{"compound": "monoclinic Sn₄S₅Se₃", "space_group": "Cm, #8", "method": "revPBE", "calculated minimum direct energy gap [eV]": 0.658, "lab value": "SnS1.25Se0.75 (alloy, P-3m1): optical gap = 1.71 eV (300 K, piezoreflectance)"}
{"compound": "monoclinic HgZn₅S₄Se₂", "space_group": "Cm, #8", "system": "biaxially strained by +1.5% in the (001) plane", "method": "r2SCAN", "calculated minimum direct energy gap [eV]": 1.366}
{"compound": "rhombohedral Zn₂HfGeO₆", "space_group": "R3, #146", "method": "PBE0@PBE", "calculated minimum direct energy gap [eV]": 5.725}
{"compound": "monoclinic SnGeSeTe", "space_group": "Pm, #6", "method": "LDA", "calculated minimum direct energy gap [eV]": 0.305}
{"compound": "CdBiO₂Cl", "system": "isolated sheet", "method": "PBE", "calculated minimum direct energy gap [eV]": 3.267}
{"compound": "Na2LiAlH6", "space_group": "Fm-3m", "method": "GW (G0W0 from PBE)", "calculated minimum direct energy gap [eV]": 5.014}
{"compound": "trigonal AlBN₂", "space_group": "P3m1, #156", "method": "PBEsol", "calculated minimum direct energy gap [eV]": 5.006}
{"compound": "PbTiO2S", "space_group": "P4mm", "method": "HSE06", "calculated minimum direct energy gap [eV]": 2.191}
{"compound": "stishovite (SiO₂)", "space_group": "P4₂/mnm, #136", "system": "uniaxial strain ε = -2.4% along [110]", "method": "LDA", "calculated minimum direct energy gap [eV]": 6.089, "lab value": "unstrained SiO2 (P42/mnm): optical gap = 8.75 eV (single crystal, 290 K, optical absorption threshold)"}
{"compound": "GeSb2STe3", "system": "sheet, +1.6% uniaxial strain along a shortest lattice vector", "method": "HSE06", "calculated minimum direct energy gap [eV]": 0.657}
{"compound": "trigonal GaAl₂PAs₂", "space_group": "P3m1, #156", "system": "ε_biax = +2% in the (0001) plane, all other strains zero", "method": "PBE0@PBE", "calculated minimum direct energy gap [eV]": 2.591}
{"compound": "GeS2", "space_group": "P42/nmc", "method": "GW (G0W0 from PBE)", "calculated minimum direct energy gap [eV]": 2.373}
{"compound": "tetragonal SnSi₆C₇", "space_group": "I4̄m2, #119", "system": "ε_biax = +2% in the (001) plane, all other strains zero", "method": "PBE", "calculated minimum direct energy gap [eV]": 1.089}
{"compound": "tetragonal GeO₂", "system": "rutile-type starting structure", "method": "PBE", "calculated minimum direct energy gap [eV]": 1.201, "lab value": "band gap = 4.68 eV (rutile)"}
{"compound": "LiTaO3", "space_group": "Cmcm", "system": "-1% biaxial strain in the (100) plane", "method": "HSE06", "calculated minimum direct energy gap [eV]": 5.391, "lab value": "unstrained LiTaO3 (R3c): smallest direct gap = 4.9 eV (298 K)"}
{"compound": "trigonal AlYO₃", "space_group": "P3m1, #156", "method": "HSEsol", "calculated minimum direct energy gap [eV]": 4.671}
{"compound": "orthorhombic CdZnSiO₄", "space_group": "Imma, #74", "method": "PBE", "calculated minimum direct energy gap [eV]": 1.166}
{"compound": "rhombohedral Bi₃InS₃Se₃", "space_group": "R3m, #160", "system": "biaxially strained by +1% in the (001) plane", "method": "LDA", "calculated minimum direct energy gap [eV]": 0.338}
{"compound": "hexagonal WSeTe", "space_group": "P6̄m2, #187", "system": "biaxially strained by +3% in the (0001) plane", "method": "vdW-DF-cx", "calculated minimum direct energy gap [eV]": 0.306}
{"compound": "orthorhombic BaSrZr₂O₆", "space_group": "Amm2, #38", "method": "HSE06@PBE", "calculated minimum direct energy gap [eV]": 5.464}
{"compound": "monoclinic Ca₂VN₃", "space_group": "C2/c, #15", "method": "B3LYP", "calculated minimum direct energy gap [eV]": 3.319}
{"compound": "orthorhombic BaCaZr₂O₆", "space_group": "Imm2, #44", "method": "PBE0", "calculated minimum direct energy gap [eV]": 6.008}
{"compound": "trigonal W₄S₃Se₅", "space_group": "P3m1, #156", "system": "30% unlike-species pairs, P3m1 ordering", "method": "r2SCAN", "calculated minimum direct energy gap [eV]": 1.377}
{"compound": "trigonal PbSi₂C₃", "space_group": "P3m1, #156", "system": "under 6 GPa", "method": "PBE", "calculated minimum direct energy gap [eV]": 0.982}